Computed values

When Fe3MnZr2Hf2 (P4mm) (2/2 superlattice) is calculated with HISS (remark: doubtful: the cell isn't fully relaxed), the magnetic moment is 0.2 Bohr magnetons per atom. We ran GGA-PBEsol on W2TiN (P4/nmm) and found that its ΔH_f is -0.8 eV atom⁻¹. When an ultrathin sheet of ZrSeHI (parallel-stacked bilayer, Se on top of Zr) is calculated with r2SCAN meta-GGA (remark: doubtful), the valence band maximum below the vacuum level is 3.1 eV. We ran revTPSS on Sc3SiS2 (Immm) (remark: doubtful: it includes the strain energy of another functional's geometry) and found that its ΔH_f is -1.6 eV atom⁻¹. We ran MACE-MPA-0 (machine-learned potential) on Pt2B (P4/mmm) and found that its ΔH_f is -0.1 eV atom⁻¹. We ran SOGGA on C15 ZrMn2 (Fd-3m) and found that its magnetic moment is 0.5 Bohr magnetons per atom. When Ga4HoY (F-43m) (1/1 superlattice) is calculated with GGA-PBEsol, the magnetic moment is 0.6 Bohr magnetons per atom. We ran GGA-PBEsol on Ni3Cu3Rh2 (Pmmm) (1/1 superlattice) and found that its density is 10.25 g/cm^3, its ⟨d_NN⟩ is 2.524 angstrom, its a-axis lattice constant is 3.599 angstrom, its b-axis lattice constant is 3.612 angstrom, its lattice parameter c is 7.135 angstrom and its average distance d_avg from Ni to the 12 nearest atoms is 2.538 angstrom. We ran PET-OMAD-S (machine-learned potential) on YGe3 (Cmcm) and found that its volume is 20 Å³/atom. We ran GGA-PBEsol on Co8RhIr (P2/m) (1/1 superlattice) and found that its computed E_gap is 0.0 eV. When InPdNiCoSb (Pmc2_1) (2/2 superlattice) is calculated with GGA-PBEsol, the density is 9.509 g/cm^3, the ⟨d_NN⟩ is 2.516 angstrom, the a-axis lattice constant is 5.301 angstrom, the b-axis lattice constant is 8.374 angstrom, the lattice parameter c is 7.248 angstrom and the average distance d_avg from Ni to the 11 nearest atoms is 2.697 angstrom. We ran optPBE-vdW on CuAuNiSn2 (P3m1) and found that its density of states within about 0.4 eV of the Fermi energy is 0.364 states/eV per atom. We ran MACE-MPA-0 (machine-learned potential) on Mn2WCrO8 (Amm2) (1/1 superlattice) and found that its Debye temperature Θ_D from the average sound velocity is 312.8 K. We ran TPSS on Al2SeSCl2 (Pm) and found that its m_h* (harmonic average over directions) is 0.973 m0 and its median energy of optical transitions is 7.680 eV. When ordered Mg0.5Zn0.5Se (Cmmm) (1/1 superlattice) is calculated with HSE06 hybrid DFT, the m_h* (harmonic average over directions) is 0.653 m0. We ran mBEEF on ordered Ga0.5Al0.25In0.25O (R-3m) (2/2 superlattice) (remark: doubtful: it includes the strain energy of another functional's geometry) and found that its ΔH_f is -1.7 eV atom⁻¹. We ran DFT-LDA on A15 PtMo3 (Pm-3n) and found that its density of states within about 0.4 eV of the Fermi energy is 0.993 states/eV per atom. We ran r2SCAN meta-GGA on wurtzite CdS (P6_3mc) and found that its arithmetic mean of the Voigt and Reuss shear moduli is 16.79 GPa, its Young's modulus (Voigt–Reuss–Hill average) is 46.13 GPa, its elastic stiffness coefficient c11 is 84.62 GPa, its elastic stiffness coefficient c12 is 52.50 GPa, its elastic stiffness coefficient c13 is 45.07 GPa and its elastic stiffness coefficient c33 is 93.47 GPa. As measured, CdS (P63mc) has a shear modulus of 15 GPa (hexagonal, 293 K, polycrystal average from single-crystal data), a Young's modulus of 42 GPa (hexagonal, 293 K, polycrystal average from single-crystal data), a C11 of 83.1 GPa (single crystal, 298 K), a C12 of 50.4 GPa (wurtzite), a C13 of 48 GPa (wurtzite, single crystal, isothermal, static bending and torsion) and a C33 of 94.4 GPa. We ran GGA-PBEsol on RuPd (P-6m2) (3/3 superlattice) and found that its volume is 14 Å³/atom. We ran PBEsol+DMFT on Ni6MnBi (Fm-3m) (1 + 1 superlattice) and found that its highest long-lived on-site d-electron moment in the paramagnetic (PM) phase is 3.698 μB and its largest unscreened (instantaneous) d-shell local moment is 3.824 μB. We ran PET-MAD-S 1.6+D3(BJ) (machine-learned potential) on HfRb2F4Br2 (C2/m) and found that its Debye temperature Θ_D from the average sound velocity is 156.2 K. We ran GGA-PBEsol on U2SbAsSe2 (P-4m2) (1 + 1 superlattice) and found that its volume is 22 Å³/atom. We ran GW (G₀W₀@r2SCAN) on SnSe2 (I-42d) and found that its energy at which optical absorption first reaches 10 per micrometre is 3.005 eV, its R at 589 nm is 21.55 %, its index of refraction at 589 nm is 2.733, its Im(ñ) at 589 nm is 0.000, its index of refraction at 193 nm is 2.046 and its Im(ñ) at 193 nm is 1.889. Measurements on SnSe2 (P-3m1) find a refractive index of 2.88 (at 589 nm, least principal value). We ran HSE12s on Al2InNAsP (Pc) (2/2 superlattice) and found that its computed E_gap is 0.4 eV. We ran r2SCAN meta-GGA on NbTiMoCo (P4mm) and found that its volume is 15 Å³/atom. We ran r2SCAN meta-GGA on ordered Mg0.5Cd0.5At2 (I-4) (1/1 superlattice) and found that its volume is 46 Å³/atom. We ran TM on TaCo2 (Fd-3m) and found that its ΔH_f is -0.2 eV atom⁻¹. When Zn2CdSb2 (P-3m1) is calculated with DFT-LDA, the density of states within about 0.4 eV of the Fermi energy is 0.303 states/eV per atom. We ran GGA-PBEsol on CoRuIrMgC (Pmm2) (2/2 superlattice) and found that its average distance d_avg from Ir to the 2 nearest atoms is 2.020 angstrom. When a sheet of CrSCl (two layers, turned 180°, Cl over Cr) is calculated with TM, the maximum spin magnetic moment on a single atom is 2.969 μB. When CsPbP (R3m) is calculated with PET-OMAD-S (machine-learned potential), the volume is 34 Å³/atom. We ran r2SCAN meta-GGA on ordered SrCuAl0.5Ga0.5N (P4mm) (1/1 superlattice) and found that its volume is 17 Å³/atom.